{"compound": "LiGa", "space_group": "Fd-3m", "method": "r2SCAN meta-GGA", "atomic volume [Å³ per atom]": 14.7, "experiment": "volume = 14.67 Å³/atom (diffraction)"}
{"compound": "TiTa2Nb", "space_group": "P4/mmm", "method": "r2SCAN meta-GGA", "minimum tantalum–niobium bond distance d_min [Å]": 2.85, "minimum titanium–tantalum bond distance d_min [Å]": 2.85}
{"compound": "CuCm2(SO4)2(TeO3)2", "space_group": "P-1", "method": "r2SCAN meta-GGA", "atomic volume [Å³ per atom]": 14.0}
{"compound": "CaLaPdPt", "space_group": "Amm2", "method": "r2SCAN meta-GGA", "average partial charge on calcium by Bader partitioning [e]": 1.37, "average partial charge on lanthanum by Bader partitioning [e]": 1.45, "average partial charge on palladium by Bader partitioning [e]": -1.25, "average partial charge on platinum by Bader partitioning [e]": -1.57}